Simulation summary

| Crystal | Space group | System | Method | Remark | Result | experimental value |
|---|---|---|---|---|---|---|
| ordered Mg0.625Hg0.375 | P63/mcm, hexagonal | - | PET-MAD-S 1.6 (machine-learned potential) | - | volume 21.4 Å³ per atom | volume = 21.90 Å³/atom (diffraction) |
| GaAlP2 | P-4m2 | +1% biaxial strain in the (001) plane | PET-OMAD-S (machine-learned potential) | - | energy relative to the unstrained cell 1.479 meV/atom; mean in-plane stress, positive in tension 1.162 GPa | - |
| IrCoNiSi6 | I4mm, tetragonal | under biaxial strain of +1.5% in the (001) plane | PBE | - | lattice constant a 3.927 Å; lattice constant c 16.48 Å; density 6.252 g/cm³; mean distance to the nearest neighbour 2.368 Å; shortest distance from Co to its first shell of neighbours 2.332 Å; longest distance from Co to its first shell of neighbours 2.373 Å | - |
| MgHgW2O8 | P2, monoclinic | - | PBE | - | calculated band gap 2.40 eV | - |
| TiVP4O14 | P1, triclinic | (001) in-plane biaxial strain of +2%, no out-of-plane cell relaxation | PBE | - | calculated band gap 0.18 eV | - |
| InGa3Te4 | P3m1 | +3% biaxial strain in the (0001) plane | LDA | doubtful | density of states within about 0.2 eV of the Fermi level 0.029 states/eV per atom | - |
| Ru2CuAl6 | C2/m, monoclinic | under 2.5 GPa | PBE | - | lattice constant a 8.925 Å; lattice constant b 3.162 Å; lattice constant c 9.519 Å; density 5.650 g/cm³; mean distance to the nearest neighbour 2.592 Å; shortest distance from Ru to its first shell of neighbours 2.590 Å | - |
| SrSnS3 | R3m | - | PET-MAD-S 1.6 (machine-learned potential) | - | volume 24.2 Å³ per atom | - |